When BaLa₂Ir (space group #166) (-0.5% biaxial strain in the (0001) plane) is calculated with GGA-PBEsol (remark: doubtful), the mean Fermi velocity is 2.976 10⁵ m/s.

When C₅H₅BrClN (space group #29) (at 2 GPa) is calculated with rVV10 (remark: without LO-TO splitting), the top optical phonon is 3165 cm-1.

We ran r²SCAN on gamma-Si₃N₄ (+1.6% uniaxial strain along [110]) and found that its volume is 8.3 Å³/atom. As measured, unstrained Si3N4 (P63/m) has a volume of 10.39 Å³/atom (150 K, diffraction).

When Mg₃Zn₃Se₅Te (space group #156) is calculated with GGA-PBEsol, the mean electron mass is 0.13 m_e.

We ran r²SCAN on MoIrAu (space group #11) and found that its mean distance from the Au site to its 12 nearest neighbours is 2.804 Å.

When LuScCu₂O₂Se₂ (space group #99) (-4.5% uniaxial strain along [110]) is calculated with LDA+U, the calculated band gap is 1.36 eV.

We ran r²SCAN on LuMn₂Sn₂ (space group #139) (-4.5% biaxial strain in the (100) plane, other dimensions held) (remark: not the ground state) and found that its net moment is 0.04 μB/atom.

We ran optB88-vdW on TaNbVWTe₈ (space group #8) and found that its net moment is 0.13 μB/atom.